Calculated properties

## CuAlGaS3Br (Cm), +1.5% shear strain between [001] and [010]
GGA-PBEsol results
remark: without LO-TO splitting
top optical phonon: 449 cm⁻¹

## AgSr2Br5 (C2/c)
PET-OMat-S (machine-learned potential) results
remark: without LO-TO splitting
top optical phonon: 136 cm⁻¹

## Ga2S3 (Imm2)
GGA-PBEsol results
remark: without LO-TO splitting
top optical phonon: 393 cm⁻¹
experiment: Ga2S3 (Cc): highest zone-centre phonon 411 cm⁻¹ (powder, infrared spectroscopy)

## BaGaAlSe4 (P4/nbm), under biaxial strain of +0.75% in the (001) plane
rVV10 results
remark: without LO-TO splitting
top optical phonon: 368 cm⁻¹

## CsGaSe2 (C2/c)
PET-OMAD-S (machine-learned potential) results
remark: without LO-TO splitting
top optical phonon: 279 cm⁻¹

## TiV3CN3 (Pm-3m)
GGA-PBEsol results
remark: without LO-TO splitting
top optical phonon: 605 cm⁻¹

## CdZn5Se6 (P-4m2)
r²SCAN results
remark: without LO-TO splitting
top optical phonon: 239 cm⁻¹

## FeRhCoSi (F-43m)
MACE-MPA-0 (machine-learned potential) results
remark: without LO-TO splitting
top optical phonon: 276 cm⁻¹